Simulation summary

compound & space group & system & functional & cell volume per atom [Å3/atom] & measured \\
\hline
tetragonal perovskite potassium metaniobate & - & - & DFT (PBEsol) & 13 & volume 12.98 Å³/atom (diffraction) \\
Ba2OTe & P4/nmm & - & r2SCAN meta-GGA & 32 & volume 31.49 Å³/atom (200 K, diffraction) \\
Rb$_2$LiBiCl$_6$ & Fm$\bar{3}$m & - & MACE-MPA-0 (machine-learned potential) & 30 & - \\
YInSc2Ga2N6 & Cm & - & BEEF-vdW & 13 & - \\
CaBi2HfO6 & R3 & - & WC & 15 & - \\
arsenic(III) selenide & Pnma & - & rVV10 & 26 & As2Se3 (P21/c): volume 25.93 Å³/atom (diffraction) \\
Te2SeSO8 & Cm & - & r2SCAN meta-GGA & 15 & - \\
VCu & Pm$\bar{3}$m & - & DFT (PBEsol) & 12 & - \\
AgIn$_2$NiBiSb & C2 & - & r2SCAN+rVV10 & 22 & - \\
NaLi$_2$Sb & Fm$\bar{3}$m & - & PET-OMat-S (machine-learned potential) & 20 & - \\
MnCo & Pmma & -0.5% biaxial strain in the (001) plane & mBEEF & 10 & - \\
Na2AlGaSe4 & I-42m & - & WC & 22 & - \\
MgCdSe2 & R3m & - & DFT (PBEsol) & 27 & - \\
chalcopyrite cadmium germanium diarsenide & I$\bar{4}$2d & - & HISS & 25 & - \\
antiperovskite La$_3$InO & - & [110] axis strained uniaxially by +1.5% & DFT (PBEsol) & 25 & - \\
sphalerite (zinc(II) sulfide) & - & - & PET-OMAD-S (machine-learned potential) & 19 & volume 19.78 Å³/atom (diffraction) \\
Cu$_2$HgGeTeSSe$_2$ & P1 & - & DFT (PBEsol) & 23 & - \\
HfTi3Zr4N2 & Fmmm & - & HSE06 hybrid DFT & 17 & - \\
TaRh$_2$Cu & Fm$\bar{3}$m & - & HSE06 hybrid DFT & 14 & - \\
Ba2SrO3 & Immm & +1.5% uniaxial strain along [010] & DFT (PBEsol) & 20 & - \\
MgSc$_2$In & Cmcm & - & r2SCAN+rVV10+SOC & 22 & - \\
Ti$_2$MoNi & P4/mmm & - & HSE06 hybrid DFT & 15 & - \\
molybdenum dinitride & P6$_4$22 & - & BEEF-vdW & 21 & - \\
CuAuSn & P4$_2$/mmc & - & DFT (PBEsol) & 19 & - \\